Computed values

## Cu$_{4}$Ni$_{2}$Y (I4/mmm, No. 139), (1 0 1) surface, film 7.6 angstroms in thickness
DFT (LDA) results
computed band gap: 0.0 eV

## Zn$_{4}$Hg$_{2}$SeTe$_{5}$ (Cm, No. 8), neutral Zn vacancy (site 3 of 4), 36-atom cell, μ$_{i}$ = μ$_{i}$(pure element)
LAK results
remark: doubtful: it includes the strain energy of another functional's geometry
formation energy: 2.4 eV

## Ti2W2C3 (C2/m), (001) surface, 5.1 Å film
SOGGA results
WF: 4.3 eV

## Mg2Cd3Te5 (C2), (100) surface, 10.2 Å film
HSE03 results
computed band gap: 1.7 eV
experiment: Cd0.6Mg0.4Te (alloy, F-43m): band gap = 2.35 eV (film, 5 K)

## Al$_{3}$CuNi (R3m, No. 160), neutral Al vacancy (next to 6 Al, 3 Cu and 3 Ni), supercell of 35 atoms
N12 results
density of states within about 0.4 eV of the Fermi energy: 0.384 states/eV per atom

## Mo$_{2}$NbSe$_{4}$Te$_{2}$ (Cm, No. 8), freestanding sheet, 2 layers thick
rVV10 results
cleaving energy: 0.5 J/m²

## Rb$_{2}$AsP$_{2}$ (Fmmm, No. 69), neutral As vacancy, 30-atom cell, μ$_{i}$ = μ$_{i}$(pure element)
DFT (LDA) results
remark: doubtful: it includes the strain energy of another functional's geometry
formation energy: 1.7 eV

## NbTbO$_{4}$ (C2/c, No. 15), (0 1 0) surface, film 11.0 angstroms in thickness
DFT-PBEsol results
remark: doubtful: the run may have ended in a false, metastable or unconverged electronic or spin state
WF: 5.0 eV